formula; space group; method; formation energy [eV per atom]; measured
sodium titanium oxide (Na2Ti6O13); C2/m, no. 12; r²SCAN; -3.16; formation enthalpy = -6320 kJ/mol, or -3.12 eV/atom (powder, 298.15 K, hydrofluoric acid solution calorimetry)